Compound & Symmetry & System & experimental value & Method & Remark & Result \\
\hline
RuPt & Pmma & - & - & HSEsol & - & mean atomic volume 13.9 A^3/atom \\
Y2Rh3Ge & R-3m & - & - & OFR2 & doubtful: it includes the strain energy of another functional's geometry & enthalpy of formation -0.88 eV atom⁻¹ \\
Ta$_6$Cr$_2$MoCo$_3$ & Immm & - & - & HSE & - & net magnetization 0.30 Bohr magnetons per atom \\
CdPSeO$_2$ & C2/m & - & - & r²SCAN+D3(BJ) & - & enthalpy of formation -1.33 eV atom⁻¹ \\
TiRuAl$_2$ & Fm$\bar{3}$m & - & - & HISS & - & net magnetization 0.09 Bohr magnetons per atom \\
Lu$_2$S$_2$Te & Immm & - & - & optB88-vdW & - & theoretical band gap 1.66 eV \\
ZrSi2-type hafnium digermanide & - & - & volume = 18.03 Å³/atom (diffraction) & r²SCAN & - & mean atomic volume 17.8 A^3/atom \\
Al$_3$N$_2$P & Imm2 & - & - & revM06 & - & theoretical band gap 2.00 eV \\
yttrium niobate (YNbO$_4$) & I4$_1$/amd & - & - & GGA-PBEsol & - & CBM effective mass 0.99 m0 \\
K$_2$LiScI$_2$Br$_4$ & I4/m & (110) in-plane biaxial strain of +1.5%, no out-of-plane cell relaxation & - & LDA & - & theoretical direct gap E$_g$,dir 2.729 eV \\
AuAgCl6 & P312 & +3.38% shear strain between [0001] and [1-100] & - & HSE & - & theoretical direct gap E$_g$,dir 0.924 eV \\
montroydite (mercury(II) oxide) & - & - & - & TASK & - & theoretical direct gap E$_g$,dir 2.133 eV \\
Ta$_5$VN$_6$ & P$\bar{6}$ & - & - & GGA-PBEsol & doubtful & intrinsic resistivity at 300 K 36.2 μΩ·cm \\
TiSi2Se6 & P-31m & - & - & MACE-MPA-0 (machine-learned potential) & - & lowest zone-center optical phonon frequency (negative if imaginary) 78.06 cm^-1 \\
AgZnInS$_3$ & Cm & constrained to the AgCdInS$_3$ lattice & - & r²SCAN & without LO-TO splitting & top zone-centre optical mode 316 cm^-1 \\
chalcopyrite BeSnAs2 & I-42d & - & - & HSE & - & theoretical band gap 1.37 eV \\
SnCuGe & F-43m & - & - & HSE12s & - & theoretical band gap 0.00 eV \\
ZnAl$_4$Sb$_4$S & R3m & +3.38% shear deformation between [0001] and [1$\bar{1}$00] & - & HSE & - & theoretical band gap 1.08 eV \\
Y$_2$Co$_3$Al & R$\bar{3}$m & - & - & GGA-PBEsol & - & density of electronic states g(E) within roughly 0.2 eV on either side of the Fermi level 1.016 states/eV per atom \\
Ag$_3$NbSeTe$_3$ & R3m & - & - & PET-OMat-S (machine-learned potential) & - & B$_0$ 42 GPa \\
GdY3O4F4 & Cm & - & - & GGA-PBEsol & - & B$_0$ 142 GPa \\
germanium monoselenide (GeSe) & R$\bar{3}$m & constrained to the GeTe lattice & - & r²SCAN+rVV10 & - & mean nearest-neighbour distance 2.636 Å; avg. NN distance at the Se site (3 neighbors) 2.636 Å \\
BeZn$_3$Se$_4$ & P$\bar{4}$m2 & - & - & r²SCAN+D3(BJ) & - & mean atomic volume 20.9 A^3/atom \\
hexagonal tantalum disilicide & - & - & volume = 14.47 Å³/atom (diffraction) & r²SCAN & - & mean atomic volume 14.4 A^3/atom \\